HSE06 predicts that a neutral O vacancy in cristobalite-type BPO4 in I-4 (30-atom cell) has a computed maximum bandgap in the neighbourhood of the Fermi energy of 8.229 eV and a computed ε(lowest unoccupied) − ε(highest occupied) of 8.229 eV.

LDA predicts that a Ga-for-Nb substitution in NbSiC2 in P63mc, No. 186 (1 of 8 replaced) has a lattice parameter a of 3.164 Å, a unit-cell edge length c of 10.95 Å, a ⟨d⟩ from the doped site to its 4 NNs of 2.020 Å and a relative change in volume per atom of -0.826 %.

PBEsol predicts that the (010) surface of CdCrTe2 in R3m (4.5 Å film) has a surface formation energy of 0.29 J m⁻².

PET-OMat-S+D3(BJ) (machine-learned potential) predicts that WMoSe2Te2 in Pmn21, No. 31 (remark: without LO-TO splitting) has an ω_max(Γ) of 288 1/cm.

WC predicts that a neutral Ge vacancy in a sheet of GeSb2Te4 (cell size N_atoms = 28) (remark: doubtful) has a total magnetization of the cell of 0.032 μB.

HSE06@PBE predicts that the (10-10) surface of wurtzite CdS in P63mc (14.6 Å film) has a valence band maximum below the vacuum level of 6.60 eV. Experimentally, CdS (P63mc) has an ionisation energy of 7.26 eV (photoemission).

PBE gives a (110) slab of CoAl (about 10 Å thick, with platinum in place of the outermost aluminum) a density of states within about 0.2 eV of the Fermi energy of 0.923 states/eV per atom, a DOS spin polarization near E_F of -45.94 % and a maximum site-projected spin moment of 1.423 μB.

PBEsol gives a neutral Sb vacancy (site 4 of 5) in Ga6AsSb5 in Pm, No. 6 (cell size N_atoms = 24) a mean outward relaxation of the nearest neighbours around the defect of -0.312 Å and a largest atomic shift in the host crystal of 1.009 Å.

PBEsol gives the (0001) face of Ti3S4 in P63/m, No. 176 (8.4 Å slab) a mean nearest-neighbour distance of 2.349 Å, a slab thickness between the outermost nuclei of 7.377 Å and a shortest interatomic distance of 2.291 Å.

LDA gives a neutral S vacancy (site 4 of 7) in Mo3VS7Se in Cm, No. 8 (cell size N_atoms = 24) a density of states within about 0.4 eV of the Fermi energy of 0.346 states/eV per atom.

Stillinger-Weber (force field) predicts that Zn3CdSe2STe in Pmm2, No. 25 has a bulk modulus B of 72 GPa.

HSEsol gives TiSiC2 in P3m1 a computed maximum bandgap in the neighbourhood of the Fermi energy of 1.656 eV and a computed ε(lowest unoccupied) − ε(highest occupied) of 1.656 eV.

r2SCAN gives the (010) surface of TaNb in Cmmm (9.3 Å film) a density of states within about 0.2 eV of the Fermi energy of 1.268 states/eV per atom.

rVV10 predicts that SnGeBi4Te8 in P-1, No. 2 has an effective mass of electrons of 0.12 m0.

PBE+D3(BJ) gives a 2D sheet of HfZrP2Cl2 in Pm, No. 6 (layer number N = 1) (remark: doubtful) an E_vac − E_CBM of 4.57 eV.

PET-MAD-S 1.6 (machine-learned potential) predicts that Cs3RbF4 in Pm-3m, No. 221 has a polycrystalline shear modulus in the Voigt-Reuss-Hill approximation of 11.95 GPa, a modulus of elasticity (Hill average) of 30.94 GPa, a Γ-point frequency of the computational cell's topmost phonon branch of 153.8 1/cm, an energy relative to the composition-weighted average of RbF and CsF in their Fm-3m forms of 13.52 meV per atom, a Poisson's ratio (Voigt–Reuss–Hill average) of 0.295 and a longitudinal sound speed in the polycrystalline material of 3.039 km s⁻¹.

PBEsol gives the (010) face of HfPtSi in Pnma, No. 62 (7.7 Å slab) a mean nearest-neighbour distance of 2.506 Å, a slab thickness between the outermost nuclei of 6.220 Å and a shortest interatomic distance of 2.359 Å.

PBE+D3(BJ) gives a 2D sheet of Fe2SSe in P4mm, No. 99 (number of layers: 3) (remark: doubtful) a mean nearest-neighbour distance of 2.188 Å, a thickness t measured between outermost atomic centres of 12.84 Å and a mean interlayer d-spacing of 5.119 Å.

PBE0 predicts that Ge11Si in P3m1, No. 156 has a computed maximum bandgap in the neighbourhood of the Fermi energy of 0.883 eV and a computed ε(lowest unoccupied) − ε(highest occupied) of 0.883 eV.

PBE0@PBE predicts that a S-for-N substitution (site 2 of 2) in β-Si3N4 in P63/m, No. 176 (1 of 16 replaced) (remark: doubtful) has a computed maximum bandgap in the neighbourhood of the Fermi energy of 2.381 eV. Experimentally, undoped Si3N4 (amorphous) has a band gap of 5.0 eV (298 K).

PBEsol predicts that the (11-20) face of millerite (NiS) in R3m, No. 160 (14.1 Å slab) has a surface formation energy of 0.81 J m⁻².

r2SCAN gives Se substituting for Br in double perovskite Cs2AgInBr6 in Fm-3m (8.33% Se) a total magnetization of the cell of 1 μB and a maximum site-projected spin moment of 0.472 μB.

PET-OMat-S (machine-learned potential) gives an Al-for-Ge substitution in WGeSi in P4/mmm, No. 123 (1 of 8 replaced) a substitution energy of -0.51 eV.

PBE gives a (110) film of CdO (about 14 Å thick, with Cu for the outermost Cd) an E_vac − E_F of 5.49 eV.

TPSS gives a 2D sheet of GeSb2Se2Te2 in R3m, No. 160 (layer number N = 1) (remark: doubtful) an E_vac − E_CBM of 4.69 eV.

PET-OMat-S (machine-learned potential) gives Mg6SiSnGe in Imm2 a formation energy from the elements of -0.19 eV per atom.

PBE predicts that a neutral O vacancy in HfZrGe2O8 in P422, No. 89 (24 atoms per supercell, pure elements as reference) (remark: doubtful: it includes the strain energy of another functional's geometry) has an E_f of 3.63 eV.

PBEsol gives Li6VPO8 in Pm, No. 6 (remark: doubtful) a hole eff. mass (directional harmonic avg.) of 3.039 m0.

optB88-vdW gives Cu3AgO2 in R-3m, No. 166 an effective mass of electrons of 1.03 m0.

SCAN gives Ga4SbAs3 in P-43m, No. 215 a formation energy from the elements of -0.29 eV per atom.

PBEsol gives the (010) surface of Hg2SSe in Cm (4.3 Å film) a computed E_gap of 1.46 eV.

MACE-MPA-0+D3(BJ) (machine-learned potential) gives the (10-11) surface of ilmenite CdTiO3 in R-3 (17.4 Å film) a surface formation energy of 1.27 J m⁻².